First-principles data

We ran HSE06@PBE on spinel zinc gallate (Fd-3m, cubic) (+3% strain along [111], no Poisson relaxation) and found that its calculated smallest direct gap is 4.127 eV.
We ran GW (G₀W₀@PBE) on lutetium tantalate (P-4m2, tetragonal) (under 9 GPa) (remark: doubtful) and found that its calculated smallest direct gap is 2.518 eV.
We ran DFT-PBEsol on cesium manganese iodide (P63/mmc, hexagonal) and found that its calculated smallest direct gap is 1.790 eV.
We ran rev-vdW-DF2 on AsB6N5 (P-6m2, hexagonal) and found that its calculated smallest direct gap is 0.457 eV.
When ordered Mg0.5Cd0.5GeO2 (P4mm, tetragonal) is calculated with DFT (LDA), the calculated smallest direct gap is 1.922 eV.
We ran DFT-PBE on Y4AlN5 (C2/m) and found that its calculated smallest direct gap is 1.061 eV.
When BiSeCl (Pnma) (+2.25% shear strain between [010] and [001]) is calculated with DFT-PBE, the calculated smallest direct gap is 1.658 eV.
When AlB3N4 (Pm) (-2% uniaxial strain along [100]) is calculated with HSE06@PBE, the calculated smallest direct gap is 5.043 eV.
We ran HSE06@PBE on orthorhombic zinc silicon nitride (ε_[100] = +1.5%, uniaxial) and found that its calculated smallest direct gap is 5.184 eV.
We ran PBE0@PBE on LaYO3 (P-3m1) and found that its calculated smallest direct gap is 6.477 eV.
When cubic perovskite potassium tin iodide is calculated with HSE03, the calculated smallest direct gap is 0.629 eV.
We ran revTPSS on zinc-blende gallium(III) nitride and found that its calculated smallest direct gap is 1.534 eV. Experiment gives it a band gap of 3.3 eV (zincblende, 0 K).
When ordered AlP0.5As0.25Sb0.25 (Cm, monoclinic) (ε_[010] = -3%, uniaxial) is calculated with DFT-PBE, the calculated smallest direct gap is 0.626 eV.
We ran HSE06@PBE on Al2Ga2P3As (Pm) (+0.8% uniaxial strain along [100]) and found that its calculated smallest direct gap is 2.145 eV.
We ran GW (G₀W₀@PBE) on lithium hydrogen sulfide (Ama2, orthorhombic) ([001]–[010] shear strain: +4.5%) and found that its calculated smallest direct gap is 5.775 eV.
We ran DFT-PBEsol on AsClMg2 (P3m1, trigonal) and found that its calculated smallest direct gap is 1.167 eV.
We ran rSCAN on hexagonal zinc sulphide (initial structure: wurtzite) and found that its calculated smallest direct gap is 2.768 eV. Experimentally, it has a band gap of 3.91 eV (2H, 2 K, gap at Gamma).
We ran B3LYP on gallium(III) phosphide and found that its calculated smallest direct gap is 2.984 eV. In experiments on it, the smallest direct gap is 2.78 eV (zincblende, 300 K, at zone centre).
When hexagonal GST-225 (P-3m1, trigonal) (-2.4% (0001) biaxial strain, out-of-plane dimension fixed) is calculated with GLLB-SC, the calculated smallest direct gap is 0.440 eV. Measurements on unstrained Ge2Sb2Te5 (hexagonal, P-3m1) find an optical gap of 0.5 eV.
We ran GW (G₀W₀@PBE) on ordered Sn0.125Si0.375Ge0.5 (P-43m, cubic) and found that its calculated smallest direct gap is 0.733 eV.
When a sheet of Tl4O3 (+2% biaxial strain in its plane) is calculated with LAK, the calculated smallest direct gap is 1.665 eV.
We ran hybrid DFT (HSE06) on a sheet of CdZnBr4 and found that its calculated smallest direct gap is 4.545 eV.
We ran HSE06@PBE on tetragonal NaNbO3 (P4/mbm) and found that its calculated smallest direct gap is 3.932 eV. In the lab, NaNbO3 (Pbcm) shows a smallest direct gap of 4.45 eV (295 K, spectroscopic ellipsometry).
We ran HSE06@PBE on ordered Hg0.25Zn0.75S0.5Se0.5 (Cm, monoclinic) (+1.5% strain along [100], no Poisson relaxation) and found that its calculated smallest direct gap is 1.312 eV.